| Compound | Symmetry | System | Theory | Remark | Result | measured |
|---|---|---|---|---|---|---|
| trigonal In2CS | P3m1 | - | PBEsol | - | incompressibility 73 GPa | - |
| monoclinic TiW3 | P2/m | -0.75% [001] uniaxial strain | EAM (force field) | - | total energy per atom referenced to zero strain 0.895 meV atom⁻¹; uniaxial normal stress (compression negative) -2.321 GPa | - |
| Co4GeSi3 | R3 | at 3 GPa | GFN1-xTB (tight binding) | without LO-TO splitting | highest optical phonon frequency at Γ 426 cm^-1 | - |
| orthorhombic silicon carbide (SiC) | Imm2 | - | GFN1-xTB (tight binding) | - | volume 12 A^3/atom | SiC (24-layer polytype, R3m): volume 10.37 Å³/atom (diffraction) |
| tetragonal HfGeZrTiO8 | I-4 | - | PBEsol | - | hole eff. mass (directional harmonic avg.) 2.020 m₀ | - |
| tetragonal BaSrOSe | P4/mmm | at the lattice parameters of BaSrOS | MS2 | doubtful | average electron effective mass 0.38 m₀ | - |
| trigonal Pb3HfZrSnO9 | P3m1 | - | MACE-MPA-0 (machine-learned potential) | - | incompressibility 124 GPa | - |
| cubic MnPd | Pm-3m | - | PBEsol | not the ground state | net spin moment 2.2 μB per atom | - |
| trigonal Al6P5As | P3m1 | pressurized to 1 GPa | PBEsol | - | a-axis lattice constant 3.876 Å; unit-cell parameter c 18.98 Å; D_calc 2.633 g cm⁻³; ⟨dNN⟩ 2.364 Å; minimum first-shell distance around P 2.357 Å; distance from phosphorus to the furthest atom in its first coordination sphere 2.368 Å | - |
| orthorhombic Sn15C | Amm2 | - | SCAN | doubtful: it includes the strain energy of another functional's geometry | E_f 0.2 eV/atom | - |
| niningerite (magnesium sulfide) | - | (001) plane strained biaxially by +2%, remaining dimensions unchanged | GLLB-SC | - | hole eff. mass (directional harmonic avg.) 0.584 m₀ | - |
| Hf3Cr3CN5 | P3m1 | - | PBE | - | D_calc 10.25 g cm⁻³; ⟨dNN⟩ 2.143 Å; a-axis lattice constant 3.131 Å; unit-cell parameter c 14.76 Å; Cr-site bond length averaged over the 6 nearest neighbours 2.141 Å | - |
| orthorhombic CoPd | Cmmm | +1% [001] uniaxial strain | MACE-MPA-0 (machine-learned potential) | - | total energy per atom referenced to zero strain 0.430 meV atom⁻¹; uniaxial normal stress (compression negative) 1.030 GPa | - |
| cubic NbTaMo2 | Fm-3m | biaxial ε∥ = -3%, (001) plane | PBEsol | - | volume 16 A^3/atom | - |
| TiWS3Se | P3m1 | +1.5% biaxial strain in the (0001) plane, other dimensions held | PBE | doubtful | D(E) averaged from about 0.2 eV below to about 0.2 eV above EF 0.268 states/eV per atom | - |
| TiSnS4 | - | 2D sheet, isotropic in-plane strain of +1.2% | r2SCAN | - | theoretical direct band gap 1.000 eV | - |
| monoclinic Bi2Sb2Se3Te3 | Cm | -1% [010] uniaxial strain | PET-OMat-S+D3(BJ) (machine-learned potential) | - | volume 30 A^3/atom | - |
| hexagonal NbZrN2 | P-6m2 | - | LAK | - | D(E) averaged from about 0.2 eV below to about 0.2 eV above EF 0.402 states/eV per atom | - |
| Mg2ZnN2 | I4/mmm | - | PBEsol | - | D_calc 3.980 g cm⁻³; ⟨dNN⟩ 1.959 Å; a-axis lattice constant 3.125 Å; unit-cell parameter c 12.14 Å; Mg-site bond length averaged over the 5 nearest neighbours 2.210 Å | - |
| WMoTe4 | - | 2D sheet, isotropic in-plane strain of +1.6% | r2SCAN | - | electron affinity χ 4.1 eV | - |
| ferberite (FeWO4) | P2/c | no spin | PBE | - | volume 10 A^3/atom | FeWO4 (P2/c): volume 11.31 Å³/atom (diffraction) |
| chalcopyrite CuBS2 | - | (001) plane strained biaxially by +1%, remaining dimensions unchanged | LDA | - | theoretical electronic band gap 1.6 eV | CuBS2 (I-42d): optical gap 3.61 eV (at an unstated temperature, by diffuse reflectance, on a powder) |
| tetragonal LaIrSi3 | I4mm | biaxial ε∥ = -2%, (001) plane | r2SCAN | - | a-axis lattice constant 4.201 Å; unit-cell parameter c 10.01 Å; D_calc 7.804 g cm⁻³; ⟨dNN⟩ 2.521 Å; minimum first-shell distance around Ir 2.374 Å; distance from iridium to the furthest atom in its first coordination sphere 2.394 Å | unstrained LaIrSi3 (I4mm): a = 4.282, c = 9.838 Å (diffraction) |
| rock-salt AgF | Fm-3m | - | optB88-vdW | - | volume 16 A^3/atom | volume 14.89 Å³/atom (diffraction) |
| TiSSe | - | sheet, -1.2% uniaxial strain in its plane, at right angles to a shortest lattice vector | LDA+SOC | - | work function Φ 5.7 eV | - |
| hexagonal Ge3Si3N8 | P-6 | - | PBEsol | - | static dielectric constant 9 | - |
| cubic thallium calcium chloride (TlCaCl3) | Pm-3m | at the lattice parameters of CsCaCl3 | MACE-MPA-0 (machine-learned potential) | - | incompressibility 20 GPa | - |
| orthorhombic AlB3N2P2 | Pmm2 | - | LDA | doubtful: it includes the strain energy of another functional's geometry | E_f 0.0 eV/atom | - |
| monoclinic YScAl2N4 | P2/m | biaxial ε∥ = -0.5%, (001) plane | LDA | - | distance from nitrogen to the furthest atom in its first coordination sphere 2.277 Å; lattice strain Δd/d0 of the (001) planes 0.220 % | - |
| rhombohedral Ge2Sc2Te5 | R3m | pressurized to 0.5 GPa | rev-vdW-DF2 | - | D(E) averaged from about 0.2 eV below to about 0.2 eV above EF 0.210 states/eV per atom | - |
| trigonal Hf4Al2CN | P-3m1 | biaxial ε∥ = -2.4%, (0001) plane | PET-OMat-S (machine-learned potential) | - | total energy per atom referenced to zero strain 17.13 meV atom⁻¹; ⟨σ∥⟩ (tension positive) -7.452 GPa | - |
| monoclinic Hf2Ti5N7 | C2/m | C2/m ordering, 48% unlike pairs | WC | doubtful: it includes the strain energy of another functional's geometry | relative energy taking the C2/m atomic ordering with 52% unlike-species pairs as zero -1.448 meV atom⁻¹ | - |